Simulation summary

When TlCr5Se8 (P-1) is calculated with HSE06, the calculated widest gap in the density of states around E<sub>F</sub> is 0.913 eV, the calculated energy separation between the highest filled and lowest empty states is 0.913 eV and the maximum site-projected spin moment is 3.160 μB.
We ran rVV10 on Mo4SSeTe6 (P1) (remark: doubtful: it relaxed to a cell whose proportions differ from the given one's by over 8%) and found that its calculated widest gap in the density of states around E<sub>F</sub> is 0.326 eV and its calculated energy separation between the highest filled and lowest empty states is 0.326 eV.
When Ba3InS4Cl (I4/mcm) is calculated with sX-LDA, the calculated widest gap in the density of states around E<sub>F</sub> is 3.267 eV and the calculated energy separation between the highest filled and lowest empty states is 3.267 eV.
Experiment gives Ga0.25Al0.75N (alloy, wurtzite, P63mc) a band gap of 5.25 eV (film, 300 K, deep-UV photoluminescence). When ordered Ga<sub>0.25</sub>Al<sub>0.75</sub>N (No. 121) is calculated with DD-RSH-CAM, the calculated widest gap in the density of states around E<sub>F</sub> is 5.523 eV and the calculated energy separation between the highest filled and lowest empty states is 5.523 eV.